Calculated properties

AgPO3 (R-3c) / SevenNet-l3i5 (machine-learned potential) / mean atomic volume 9.4 A^3/atom; vs experiment: AgPO3 (P21/c): volume = 13.24 Å³/atom (293 K, diffraction)
AlBN2 (Pmm2, no. 25), 6 GPa / rVV10 / harmonic mean of the directional hole effective masses 1.242 m_0
anti-Ruddlesden–Popper Ca4As2O (I4/mmm), +1% uniaxial strain along [001] / MACE-MPA-0 (machine-learned potential) / lowest ω_opt(Γ) (< 0 if imaginary) 68.28 1/cm
columbium (Im-3m, no. 229) / r²SCAN / near-Fermi-level density of states (DOS, window half-width ≈ 0.2 eV) 1.447 states/eV per atom / average band velocity magnitude at EF 5.825 10⁵ m/s
AgCdC12 (P6/mmm, no. 191) / PET-OMAD-S (machine-learned potential) / mean atomic volume 14.4 A^3/atom
ordered InAs0.5Sb0.5 (P-4m2, no. 115) / PBE+D3 / lowest ω_opt(Γ) (< 0 if imaginary) 32.43 1/cm
TaWSe4 (C2/m, no. 12), +1% [001] uniaxial strain / PBE+D3(BJ) / E_strained − E_unstrained 0.936 meV atom⁻¹ / tension-positive uniaxial stress 1.545 GPa
ordered Sn0.5Si0.5O2 (Pmn2_1, no. 31), under biaxial strain of -1% in the (001) plane / PBE+D3 / effective mass of electrons 0.29 m_0
HfC (P63mc), started as P63mc (form 2) / PBE / mean atomic volume 15.9 A^3/atom
open-framework elemental silicon (Si24), 6 GPa / GFN1-xTB (tight binding) / harmonic mean of the directional hole effective masses 0.438 m_0; vs experiment: Si (phase not stated) at ambient pressure: hole mass = 0.16 m_e (smallest effective mass)
NiCoPt2 (Cmmm, no. 65), under biaxial strain of +2% in the (010) plane / PBEsol / net magnetization 0.86 μB per atom
Zr2Fe3Ge (P63/mmc) / PBE / mean atomic volume 14.9 A^3/atom
aluminium (Im-3m, no. 229) / MEAM (force field) / E − E_hcp 88.81 meV atom⁻¹
Ti8C5 (R-3m, no. 166), under biaxial strain of -0.75% in the (0001) plane / GFN1-xTB (tight binding) / E_strained − E_unstrained 1.336 meV atom⁻¹ / average in-plane normal stress (+ tensile, − compressive) -2.755 GPa
ordered Sn0.5Ge0.5O2 (Pmn2_1, no. 31), [001]–[100] shear strain: +3.38% / PET-OMAD-S (machine-learned potential) / E_strained − E_unstrained 3.743 meV atom⁻¹ / σ_shear 3.302 GPa
HgMnS2 (Cm, no. 8) / PET-OMat-S (machine-learned potential) (remark: doubtful) / formation enthalpy -0.33 eV atom⁻¹
HfVC (P3m1, no. 156) / PBE / net magnetization 0.18 μB per atom
Te2SeO9 (P-3m1, no. 164), lattice fixed to that of Te2MoO9 / PBE (remark: doubtful) / near-Fermi-level density of states (DOS, window half-width ≈ 0.4 eV) 0.397 states/eV per atom
Pb3HfZr2O9 (P4/mmm, no. 123) / SevenNet-l3i5 (machine-learned potential) / lowest ω_opt(Γ) (< 0 if imaginary) -130.2 1/cm
cubic perovskite caesium calcium fluoride (Pm-3m, no. 221) / PBEsol / mean atomic volume 18.1 A^3/atom
MnZn5Te6 (P3m1, no. 156) / PBEsol / net magnetization 0.42 μB per atom
ordered PtGe0.5Si0.5 (Pmc2_1, no. 26), +1.5% [010] uniaxial strain / PBE / calculated E_gap 0.00 eV
cubic antiperovskite Ni3ZnN / SevenNet-0 (machine-learned potential) / mean atomic volume 10.5 A^3/atom
BaSrHfTiO6 (Pmm2) / r²SCAN / effective mass of electrons 0.75 m_0
cubic lead hafnium oxide (Pm-3m, no. 221) / GLLB-SC / harmonic mean of the directional hole effective masses 0.600 m_0
ordered Ge0.25Si0.75 (P-4m2, no. 115) / PBEsol / lattice parameter a 3.879 Å / c-axis length 5.479 Å / ρ_calc 3.160 g cm⁻³ / mean nearest-neighbour (NN) spacing 2.366 Å / minimum first-shell distance around Si 2.358 Å / distance from silicon to the furthest atom in its first coordination sphere 2.391 Å
ordered In0.25Ga0.5Al0.25As (Pm, no. 6), +1.6% [010] uniaxial strain / PBEsol / mean atomic volume 24.2 A^3/atom
Zr2AlN3 (I4/mmm) / PBE / near-Fermi-level density of states (DOS, window half-width ≈ 0.4 eV) 0.181 states/eV per atom
Ba3ZrTi2O9 (P4mm, no. 99), under biaxial strain of -1.2% in the (001) plane / PBEsol / calculated minimum direct band gap 2.164 eV
tetragonal lithium indate, +1% [001] uniaxial strain / PBEsol / average lateral strain -0.215 %
CoPdGe (P3m1, no. 156) / LDA / net magnetization 0.26 μB per atom
Cd2HgSe3 (I-4m2) / revPBE (remark: without LO-TO splitting) / top zone-centre optical mode 167 1/cm